Na3CrP2O8 (C2/c, monoclinic)
functional: PBE+U
unit-cell parameter a: 9.174 Å
lattice parameter b: 5.058 Å
cell length c: 14.05 Å
conventional unit-cell parameter β: 91.30 deg
expt.: a = 8.998, b = 4.978, c = 13.783 Å (80 K, synchrotron powder diffraction, on the paper's own axes)

SnGeO2Se2 (Cmmm, orthorhombic), cell parameters taken from SnGeO2S2
functional: DFT (PBE)
mean density of states in a window of roughly ±0.2 eV centred on E_F: 0.236 states/eV per atom

double perovskite Ba2ScNbO6, +1.6% equibiaxial strain in (001)
functional: DFT (PBEsol)
remark: without LO-TO splitting
top zone-centre optical mode: 774 cm^-1

yttrium dicarbide (P6/mmm, hexagonal)
functional: r2SCAN meta-GGA
remark: doubtful
mean Fermi velocity ⟨v_F⟩: 6.940 10⁵ m/s